{"formula": "half-Heusler lithium zinc arsenide", "sg": "F-43m, cubic", "xc": "r²SCAN", "atomic volume [Å³ per atom]": 17}
{"formula": "bismuth orthovanadate (BiVO4)", "sg": "Pmn2_1, orthorhombic", "experiment": "BiVO4 (Pbcn): volume = 13.46 Å³/atom (diffraction)", "xc": "r²SCAN", "atomic volume [Å³ per atom]": 15}
{"formula": "ZrNbTe2", "sg": "P-6m2, hexagonal", "xc": "r2SCAN+rVV10", "atomic volume [Å³ per atom]": 23}
{"formula": "K3Sb2", "sg": "C2/m, monoclinic", "xc": "r2SCAN+rVV10", "atomic volume [Å³ per atom]": 42}
{"formula": "TiRe2Al", "sg": "Fm-3m, cubic", "xc": "BEEF-vdW", "atomic volume [Å³ per atom]": 15}
{"formula": "KSnAs", "sg": "P6_3mc, hexagonal", "experiment": "volume = 31.13 Å³/atom (diffraction)", "xc": "r²SCAN", "atomic volume [Å³ per atom]": 32}
{"formula": "ScAl2Si2", "sg": "P-3m1, trigonal", "xc": "PBEsol", "atomic volume [Å³ per atom]": 18}
{"formula": "SrLuInTe3", "sg": "C2/m", "xc": "HSE06", "atomic volume [Å³ per atom]": 34}
{"formula": "Ni7PdZn8", "sg": "P4/mmm", "case": "no spin", "xc": "r²SCAN", "atomic volume [Å³ per atom]": 12}
{"formula": "TiSn6F16", "sg": "C2/c, monoclinic", "xc": "r2SCAN+rVV10", "atomic volume [Å³ per atom]": 16}
{"formula": "SrThN2", "sg": "R-3m", "xc": "r2SCAN+rVV10", "atomic volume [Å³ per atom]": 18}
{"formula": "Zr7B10N2", "sg": "P-3m1, trigonal", "xc": "r²SCAN", "atomic volume [Å³ per atom]": 11}
{"formula": "KSrCeNbO6", "sg": "F-43m, cubic", "xc": "r2SCAN+rVV10", "atomic volume [Å³ per atom]": 15}
{"formula": "LaPtH3", "sg": "I4/mcm", "xc": "r²SCAN", "atomic volume [Å³ per atom]": 12}
{"formula": "AgRhS2", "sg": "C2/m, monoclinic", "xc": "r²SCAN", "atomic volume [Å³ per atom]": 19}
{"formula": "CsICl", "sg": "I4/mmm", "xc": "r2SCAN+rVV10", "atomic volume [Å³ per atom]": 44}
{"formula": "antimony oxysulfide (Sb2OS2)", "sg": "P2_1/m, monoclinic", "experiment": "Sb2OS2 (P-1): volume = 21.36 Å³/atom (diffraction)", "xc": "r2SCAN+D4", "atomic volume [Å³ per atom]": 21}
{"formula": "RbYHgS3", "sg": "P2_1/m, monoclinic", "xc": "r2SCAN+rVV10", "atomic volume [Å³ per atom]": 29}
{"formula": "Nb3AsCl6", "sg": "P-6, hexagonal", "xc": "r2SCAN+rVV10", "atomic volume [Å³ per atom]": 25}
{"formula": "antiperovskite Sc3AlC", "sg": "Pm-3m", "xc": "r²SCAN", "atomic volume [Å³ per atom]": 18}
{"formula": "CsAlAs2O7", "sg": "P2_1/c, monoclinic", "xc": "r2SCAN+rVV10", "atomic volume [Å³ per atom]": 14}
{"formula": "PbClF", "sg": "P-62m", "experiment": "PbClF (P4/nmm): volume = 20.40 Å³/atom (diffraction)", "xc": "HSE06", "atomic volume [Å³ per atom]": 20}
{"formula": "BaAgAuSe2", "sg": "I-4m2, tetragonal", "xc": "r2SCAN+rVV10", "atomic volume [Å³ per atom]": 24}
{"formula": "MgRh2Si2", "sg": "I4/mmm", "xc": "PBE", "atomic volume [Å³ per atom]": 16}